Computed values

Crystal; Space group; System; Functional; Calculated E_gap [eV]; lab value
VNbO4; P-421m; -0.8% biaxial strain in the (110) plane; DFT-PBEsol; 0.00; -
Ba2SrSeO6; R-3; on the lattice of Ba2SrTeO6; HSE06@PBE; 3.90; -
InAlAsSb; Pmm2; -; GW (G₀W₀@PBE); 0.83; -
ordered In0.5Ga1.5O3; Cm; +1% biaxial strain in the (001) plane; HSE06@PBE; 3.15; In0.5Ga1.5O3 (alloy): band gap 4.55 eV (PLD film)
Sr2Ag5Zn5; P6mm; +1.5% biaxial strain in the (0001) plane; RPBE; 0.00; -
SnSi2O6; C222; on the lattice of GeSi2O6; DFT-PBEsol; 3.37; -
Na2LiAsO4; P-6m2; -; DFT-r2SCAN; 0.00; -
chalcopyrite MgSiP2; I-42d; +1.5% biaxial strain in the (001) plane; HSE06@PBE; 1.90; unstrained MgSiP2 (chalcopyrite, I-42d): band gap 2.34 eV (UV-vis-NIR transmittance)